hexagonal Pd$_2$Ge(11-21) surface | the study of adsorption in HSE06 (starting from r2SCAN's structures) | adsorption energy of H by HSE06 -0.53 eV
CuAu-ordered CuInTe$_2$ [P-4m2, #115] | r2SCAN+rVV10 | formation energy -0.33 eV per atom; vs experiment: CuInTe2 (I-42d): formation enthalpy = -107.1 kJ/mol
LuBi$_{17}$Sc$_6$O$_{36}$ [P1, #1] | r2SCANh | calculated band gap with spin-orbit coupling 3.25 eV | density 7.99 g/cm³ | energy above competing phases 70 meV/atom
Si$_2$Se [Cmcm, #63] | r2SCAN+D4 | energy of a vacancy of Se in a face 2.62 eV
PrBi$_2$O$_4$Cl(100) surface [P4/mmm, #123], against: CdTe | band alignment in G0W0 (on r2SCAN's bands) (remark: 4f levels left out) | ionisation energy by G0W0 6.48 eV | electron affinity by G0W0 3.89 eV | barrier for electrons from CdTe by G0W0 0.60 eV | barrier for holes from CdTe by G0W0 0.19 eV | limiting barrier from CdTe by G0W0 0.19 eV
Ba2BiFeS5 [Pnma] | r2SCANh | largest atomic moment 3.62 μB | magnetisation 0.00 T | lead of parallel spins over the best other order -9 meV per magnetic atom; vs experiment: ordered moment = 3.78 μB (for Fe, at a low temperature, by neutron diffraction, on a powder)
Fe$_5$(PO$_4$)$_4$(1-10) surface [P-1, #2] | DFT-r2SCAN | surface energy 0.64 J/m²
TaNb [Cmmm, #65] | DFT-r2SCAN | bulk modulus 189 GPa
ScZr$_{12}$In$_3$ [P4/mmm, #123] | DFT-r2SCAN | shear modulus 48 GPa | Young's modulus 124 GPa
walstromite (BaCa$_2$Si$_3$O$_9$) | DFT-HSE06 | calculated band gap 6.50 eV
Ca$_3$AlN$_3$ [P2$_1$/c, #14], neutral N vacancy defect (Vac$_{N}$) | DFT-r2SCAN | change of the net moment by a vacancy 1 μB
Ca$_2$ScO$_3$ [Immm, #71], Ge interstitial (Ge$_{i}$) | DFT-r2SCAN | volume that one added Ge atom takes up 46.4 Å³ | change of the cell's net moment with one Ge atom added 0.00 μB
NiAsO$_3$ [P1, #1] | r2SCAN+U+rVV10 | volume 11.8 Å³ per atom
RbCuTe$_2$(100) surface [P4/nmm, #129] | r2SCAN+rVV10 | surface energy 0.42 J/m²
BaLa$_4$Ti$_4$O$_{15}$ [P3c1, #158] | DD-r2SCANH with spin-orbit coupling | excess of the least direct gap over the band gap by DD-r2SCANH 0.03 eV
HfTeO$_5$ [C2/c, #15] | r2SCAN+rVV10 | formation energy -2.25 eV per atom